* titanium(IV) oxide(B), (001) face, 19.0 Å thick: DFT-PBEsol ionisation energy 7.13 eV; vs measured: TiO2 (P42/mnm): ionisation energy 7.57 eV (single crystal, (001) face, UPS work function plus XPS valence-band edge)
* WMoCSi in P3m1, No. 156: DFT (r2SCAN) density of electronic states g(E) within roughly 0.4 eV on either side of the Fermi level 0.409 states/eV per atom
* TaSiC2(11-20) slab in P6_3mc, No. 186, 8.0 Å thick: RPBE (remark: doubtful: it includes the strain energy of another functional's geometry) surface formation energy 1.72 J m⁻²
* NbW2CrP2 in P4mm, neutral W-on-Nb antisite, 24-atom cell, from the pure elements: AM05 (remark: doubtful: it includes the strain energy of another functional's geometry) ΔEf 0.77 eV
* La3Pb7(010) slab in Cmmm, No. 65, 13.0 Å thick: PET-OMat-S (machine-learned potential) surface formation energy 0.50 J m⁻²
* TiVGe2Si2(110) slab in F222, No. 22, 4.2 Å thick: DFT (r2SCAN) density of electronic states g(E) within roughly 0.2 eV on either side of the Fermi level 0.514 states/eV per atom
* delta-dinickel silicide(100) slab, 4.9 Å thick: revPBE density of electronic states g(E) within roughly 0.2 eV on either side of the Fermi level 0.766 states/eV per atom
* Au9Cd3SnPb2 in R3: MACE-MPA-0 (machine-learned potential) ΔHf -0.10 eV atom⁻¹